DFT (PBE) run on NaLaZr2O6 (space group Pmma), Pmma order with 67% unlike pairs finished: calculated band gap = 3.55 eV
DFT (PBEsol) run on orthorhombic InGa2PSb2 (space group #44), +2.4% strain applied along the [100] axis finished: volume = 27.7 Å³/atom
r2SCAN meta-GGA run on hexagonal CuNi (space group #187) finished: mean Fermi velocity = 3.805 10⁵ m/s
PBE+D3(BJ) run on monoclinic BiSbS3 (space group #8), lattice parameters set to BiSbSe3 values (remark: doubtful) finished: hole mass (harmonic mean over directions) = 0.665 m_e
PBE0@PBE run on tetragonal NaMgAs (space group #129), +2.4% biaxial strain parallel to (001) finished: calculated band gap = 2.19 eV
DFT (PBEsol) run on tetragonal Ba2FeNbO6 (space group #123), +2.4% biaxial strain parallel to (001) finished: net magnetic moment = 0.41 μB/atom
r2SCAN meta-GGA run on monoclinic InGa2Al3N6 (space group #8) finished: mean electron effective mass = 0.25 m_e
DFT (PBE) run on CdHg5Te6 (space group C2) finished: mean electron effective mass = 0.28 m_e
DFT (PBE) run on KInSe2 (space group I-42d), -2% biaxial strain in the (001) plane finished: lattice constant a = 7.419 Å, lattice constant c = 10.09 Å, density = 3.729 g/cm³, mean distance to the nearest neighbour = 2.777 Å, shortest distance from K to its first shell of neighbours = 3.256 Å, longest distance from K to its first shell of neighbours = 3.256 Å
HSE06 hybrid DFT run on hexagonal CsYO2 (space group #194), under an applied pressure of 6 GPa finished: calculated band gap = 4.29 eV
PBE+D3(BJ) run on PtSeTe (space group P3m1), at 2 GPa finished: density of states within about 0.2 eV of the Fermi level = 0.336 states/eV per atom, mean Fermi velocity = 5.323 10⁵ m/s
DFT (PBEsol) run on tetragonal LiMnAs (space group #129) finished: density of states within about 0.2 eV of the Fermi level = 0.410 states/eV per atom, spin polarisation near the Fermi level = 11.22 %, largest spin moment on one atom = 1.675 μB; vs observed: LiMnAs (tetragonal, antiferromagnetic, P4/nmm): ordered moment 3.72 μB (for Mn, 1.6 K, neutron powder diffraction)
DFT (PBE) run on SnGeSb4Te8 (space group Cm), +2% uniaxial strain along [001] finished: longest distance from Sn to its first shell of neighbours = 3.504 Å, mean transverse strain = -0.271 %
r2SCAN meta-GGA run on L21 Co2FeGa finished: elastic constant C12 = 159.8 GPa, elastic constant C44 = 154.1 GPa, largest spin moment on one atom = 2.949 μB, Poisson's ratio (Hill average) = 0.274, longitudinal speed of sound in a polycrystal = 6.225 km/s, transverse speed of sound in a polycrystal = 3.472 km/s
DFT (PBEsol) run on cristobalite-type BPO4 (space group I-4) finished: lowest optical phonon at the zone centre (negative if imaginary) = 222.9 cm⁻¹, mean electronic relative permittivity = 2.634, long-wavelength refractive index (mean over directions) = 1.623, birefringence (extraordinary less ordinary index) = 0.006; vs observed: electronic permittivity 2.7 (tetragonal I-4, single crystal, in the basal plane, 300 K, FTIR reflectivity), refractive index 1.597 (high-cristobalite type, at 589 nm, mean index), size of the birefringence 0.0052 (at 1014 nm)
DFT (PBE) run on orthorhombic Hf2GeSiO8 (space group #65) finished: volume = 10.8 Å³/atom
PBE+D3(BJ) run on monoclinic MgH4ZnO4 (space group #10) finished: shear modulus (Hill average) = 37.96 GPa, Young's modulus (Hill average) = 93.63 GPa, Poisson's ratio (Hill average) = 0.233
PET-OMat-S (machine-learned potential) run on trigonal LaYO3 (space group #156), -1.2% biaxial strain parallel to (0001) finished: volume = 15.1 Å³/atom
DFT-LDA run on cubic VCr2Sn (space group #225) (remark: doubtful) finished: lowest optical phonon at the zone centre (negative if imaginary) = 190.3 cm⁻¹
r2SCAN meta-GGA run on tetragonal BaH2GeO4 (space group #122) (remark: doubtful) finished: hole mass (harmonic mean over directions) = 4.634 m_e
DFT-LDA run on trigonal SiO2 (space group #152) finished: lowest optical phonon at the zone centre (negative if imaginary) = 128.8 cm⁻¹, mean electronic relative permittivity = 2.530, long-wavelength refractive index (mean over directions) = 1.591, birefringence (extraordinary less ordinary index) = 0.011; vs observed: electronic permittivity 2.4 (α-quartz), refractive index 1.555 (quartz, average index), size of the birefringence 0.009 (quartz (amethyst), single crystal)
MACE-MPA-0 (machine-learned potential) run on tetragonal MnFePt3Ni3 (space group #99) (remark: without LO-TO splitting) finished: highest zone-center phonon frequency = 243 cm-1
rev-vdW-DF2 run on trigonal GeBi4Te7 (space group #164), under an applied pressure of 1 GPa finished: volume = 32.5 Å³/atom
HSEsol run on ZrSSe (space group P3m1) finished: calculated smallest direct gap = 1.954 eV